DFT results

In experiments on BeSe (F-43m), the smallest direct gap is 5.5 eV (zincblende, direct gap at zone centre). Calculations on zinc-blende BeSe [F-43m] with N12 yield a theoretical smallest direct gap of 4.216 eV. With vdW-DF-C09, we obtain for BaCdF4 [Cmc2_1, no. 36] (constrained to the BaMgF4 lattice) a theoretical smallest direct gap of 4.425 eV. When unstrained TiO2 (anatase, I41/amd) is measured, the smallest direct gap is 3.5 eV. Calculations on α-PbO2-type titanium dioxide (under uniaxial strain of +2.4% in the [010] direction, other dimensions fixed) with mBEEF yield a theoretical smallest direct gap of 3.046 eV. Measurements on unstrained InS (Pnnm) find a smallest direct gap of 2.45 eV (single crystal, 290 K, electroreflectance). Calculations on InS (indium monosulfide) [R3m, no. 160] (-3.6% equibiaxial strain in (0001), other strain components zero) with r2SCAN+D3(BJ) yield a theoretical smallest direct gap of 1.798 eV. Calculations on GaAl3P2As2 [Pmm2] (at 3 GPa) with DFT (r2SCAN) yield a theoretical smallest direct gap of 1.718 eV. Calculations on Sr2Ca2Bi2S [I4/mmm, no. 139] (under uniaxial strain of -4.5% in the [001] direction, other dimensions fixed) with evGW0@r2SCAN yield a theoretical smallest direct gap of 1.368 eV. Calculations on K2MgH3F [Immm] (+1% biaxial strain in the (001) plane) with DD-PBE0 yield a theoretical smallest direct gap of 6.732 eV. Calculations on ScInSe2 [P6_3/mmc, no. 194] with r2SCAN+rVV10 yield a theoretical smallest direct gap of 1.025 eV. With hybrid DFT (HSE06), we obtain for Ba2Cd2O2SeTe [P3m1, no. 156] (constrained to the Ba2Zn2O2SeTe lattice) a theoretical smallest direct gap of 1.907 eV. With DFT (LDA), we obtain for RbAgTe [P-6m2, no. 187] (constrained to the CsAgTe lattice) a theoretical smallest direct gap of 0.293 eV. Calculations on BiScS3 [P2_1/m, no. 11] (constrained to the BiInS3 lattice) with hybrid DFT (HSE06) yield a theoretical smallest direct gap of 2.336 eV. With hybrid DFT (HSE06), we obtain for Cd4SSeTe2 [R3m, no. 160] a theoretical smallest direct gap of 0.905 eV. Measurements on unstrained SiC (3C, F-43m) find a smallest direct gap of 6.0 eV (298 K). With DFT-PBEsol, we obtain for 8H-silicon carbide [P6_3mc, no. 186] (+3% uniaxial strain parallel to [1-100]) a theoretical smallest direct gap of 2.644 eV. With TASK, we obtain for Zn2Ga3InO8 [R-3m, no. 166] a theoretical smallest direct gap of 3.773 eV. Calculations on Sr4SnTe5 [I4/mmm, no. 139] (+0.75% uniaxial strain parallel to [001]) with evGW0@PBEsol yield a theoretical smallest direct gap of 1.274 eV. With PBEsol+SOC, we obtain for La2ZnO4 [I4/mmm, no. 139] a theoretical smallest direct gap of 1.546 eV. With HSE12s, we obtain for Mg2Zn3Te5 [I-4m2, no. 119] a theoretical smallest direct gap of 2.538 eV. Calculations on MgAl2Se4 [I-42m, no. 121] with QSGW yield a theoretical smallest direct gap of 4.128 eV. With optB88-vdW, we obtain for NaRb2TlF6 [R-3, no. 148] (biaxial ε∥ = -1.5%, (0001) plane) a theoretical smallest direct gap of 3.789 eV. Calculations on Bi4SOSe2Cl4 [Cm, no. 8] (under uniaxial strain of +4.5% in the [001] direction, other dimensions fixed) with r2SCAN+D3(BJ) yield a theoretical smallest direct gap of 1.987 eV. Experiment gives unstrained Cu2CdSnSe4 (tetragonal, I-42m) a band gap of 0.96 eV. Calculations on stannite copper cadmium tin selenide (+4.5% uniaxial strain parallel to [001]) with HSEsol yield a theoretical smallest direct gap of 0.628 eV, an energy relative to the unstrained cell of 6.371 meV/atom and a uniaxial stress, positive in tension of 2.014 GPa. With B3PW91, we obtain for Mg2Cd4S3Se3 [P3m1, no. 156] (external pressure of 4.5 GPa) a theoretical smallest direct gap of 2.554 eV. Calculations on Pb3GeO8 [R-3, no. 148] (constrained to the Sn3GeO8 lattice) with MS2 yield a theoretical smallest direct gap of 0.473 eV. Calculations on Ba2SiO4 (barium orthosilicate) [Fddd, no. 70] (constrained to the Sr2SiO4 lattice) with DFT-PBEsol yield a theoretical smallest direct gap of 4.373 eV.